Formula  Symmetry  Case  lab value  Functional  Remark  me* [m_0]
SnSi3O8  P2/m  -  -  r²SCAN  -  0.45
SrAl2HfO6  I-42m  -  -  AM05  -  1.16
CaBeS4  P21/c  -  -  PBE  doubtful  0.57
Zn4HfSiO8  I-4  -  -  PBE  -  0.35
hexagonal diamond (C)  -  P = 8 GPa  C (diamond, Fd-3m) at ambient pressure: electron mass 0.386 m_e (single crystal, conductivity, time-resolved cyclotron resonance)  rSCAN  -  0.37
SrCaHf2O6  P4/mmm  using the SrCaTi2O6 cell parameters  -  LDA  -  0.41
Mo2SSe3  Imm2  -  -  LDA  -  0.54
AlGaSb2  P-4m2  -  -  PBEsol  doubtful  0.03
TaNbV2O10  Pm  +2.25% shear, axes [010] and [100]  -  PBE  doubtful  1.77
Ba2ZrTiO6  P4/mmm  -1.5% isotropic strain within the (110) plane  -  PBE  doubtful: the result may have an error that comes from the set-up or the analysis  0.65
TiO2  Fm-3m  using the ZrO2 cell parameters  unstrained TiO2 (anatase, I41/amd): electron mass 1 m_e (single crystal)  r²SCAN  -  1.09
K4SnS4  P-43m  +0.75% biaxial strain in the (001) plane  -  PBE  -  0.42
HfZr3O8  P-42m  -3% biaxial strain in the (110) plane  -  r2SCAN+D3(BJ)  -  1.33
Cu2ScAlO4  P-6m2  -  -  PBEsol  -  0.65
LiGaMo2O8  P-1  -3.6% biaxial strain in (010), no Poisson relaxation  -  r²SCAN  -  5.54
ZrNCl  R-3m  -1.5% isotropic strain within the (0001) plane  -  rev-vdW-DF2  -  0.82
TaNbO5  Cm  -2.25% biaxial strain in the (001) plane  -  r²SCAN  -  0.84
Sc3InN4  C2/m  -  -  PBE  -  0.48
SiWO5  I4mm  -  -  PBE  doubtful  1.10
SnGeO4  Pmn21  -  -  RPBE  -  0.18
Ge2SSe  Pmn21  -  -  mBJ  -  0.35
MgCdZn2O4  R3m  -  -  PBE+D3  -  0.17
CaHfTa2O8  P2  -2.4% uniaxial strain along [001]  -  PBEsol  doubtful  1.57
ScInN2  R-3m  -  -  LDA  -  0.70
cubic SrZrO3  -  -  -  TASK  -  0.54
Al2GaP2As  P3m1  -3% isotropic strain within the (10-10) plane  -  PBE  -  0.35
BaCl2  P-62m  -1.5% uniaxial strain along [11-20]  -  LDA  -  0.56
InGaP2  Cm  P = 2 GPa  InGaP2 (alloy, F-43m): electron mass 0.092 m_e (film, optically detected cyclotron resonance)  r²SCAN  -  0.13
Pb2P2S7  C2  -  -  mBJ  doubtful  0.76
beta-Si3N4  -  +1.5% shear, axes [11-20] and [1-100]  Si3N4 (amorphous): electron mass 0.5 m_e (film, approximate value)  GFN1-xTB (tight binding)  -  1.27
15R-SiC  R3m  -1.2% isotropic strain within the (0001) plane  unstrained SiC (15R, R3m): electron mass 1 m_e  PBEsol  -  0.35
BaSrAs4O12  P2/m  -  -  PBEsol  -  0.45